Formula  Symmetry  System  Theory  Result  experiment
Y2SSe2  P-6m2  -  PBE  c13 12.10 GPa; c33 137.4 GPa; c44 9.42 GPa; Poisson's ratio from the Hill-averaged bulk and shear moduli 0.375; polycrystalline P-wave velocity 4.337 km s⁻¹; isotropic aggregate VS 1.940 km s⁻¹  -
tetragonal NaFeAs  No. 129  -  PBEsol  a-axis length 3.868 Å; lattice parameter c 6.843 Å  a = 3.949, c = 7.04 Å (tetragonal, powder, diffraction)
rhombohedral ScSbSTe₂  No. 160  -  optB88-vdW  heat of formation -0.9 eV atom⁻¹  -
trigonal In₂AlP₂As  No. 156  (112̄0) surface, slab thickness = 6.1 Å  PBEsol  nearest-neighbor distance averaged over all atoms 2.461 Å; film thickness t from the outermost nuclear positions 4.864 Å; smallest interatomic separation 2.350 Å  -